Simulation summary

Formula; Space group; Case; Theory; Remark; Result; observed
fluorite-type SnO2; -; -; PBEsol; -; ΔHf -1.5 eV per atom; SnO2 (rutile, P42/mnm): formation enthalpy -138.8 kcal/mol, or -2.006 eV/atom
monoclinic MgZnCl4; P2/m; -; PBE+D3(BJ); -; "Hill shear modulus 12.50 GPa; aggregate Young's modulus Y (VRH) 31.92 GPa; Voigt-Reuss-Hill Poisson ratio ν_VRH 0.277"; -
rhombohedral MnSbO3; R3m; under biaxial strain of -1% in the (0001) plane; MACE-MPA-0 (machine-learned potential); -; average volume per atom 13 Å³/atom; -
monoclinic SnGe6Pb; Pm; under biaxial strain of -1% in the (100) plane; r2SCAN; doubtful: the k-mesh, or the interpolation on it, may be too coarse; DOS near EF (about ±0.2 eV) 0.074 states/eV per atom; -
TlVO2; P212121; -; PBE+U; -; ΔHf -1.8 eV per atom; -
rocksalt GdN; -; under biaxial strain of +1% in the (110) plane; PBE; -; average volume per atom 16 Å³/atom; unstrained GdN (Fm-3m): volume 15.62 Å³/atom (diffraction)
Pt4GeSi3; Pm; -; PBE; -; "density ρ 12.35 g/cm3; mean NN distance 2.446 Å; unit-cell parameter a 5.710 Å; cell parameter along the b axis 3.659 Å; c-axis lattice parameter 6.032 Å; β (conventional cell) 90.20 degrees"; -
Bi2FeGaO6; R3; -; r2SCAN; -; magnetization M 0.5 μB/atom; -
hexagonal SnSb; P-6m2; -; PBEsol; -; "density ρ 7.568 g/cm3; mean NN distance 3.256 Å; unit-cell parameter a 3.256 Å; c-axis lattice parameter 5.746 Å; ⟨dNN⟩ (Sn site, 12-fold coordination) 3.345 Å"; SnSb (B1, Fm-3m): density 6.94 g/cm³
RhAuPb4; I422; -1% biaxial strain in the (001) plane; PET-OMat-S (machine-learned potential); -; "total energy per atom referenced to zero strain 1.422 meV per atom; avg. in-plane stress (+ = tension) -0.948 GPa"; -
wurtzite ZnS; P63mc; -; PBE; without LO-TO splitting; top zone-centre optical mode 321 cm⁻¹; ZnS (F-43m): highest zone-centre phonon 278 cm⁻¹ (at 16 K, by Raman scattering)
AlN; P-6m2; started as WC type; r²SCAN+rVV10; -; ΔHf -0.8 eV per atom; AlN (P63mc): formation enthalpy -318 kJ/mol (298.15 K)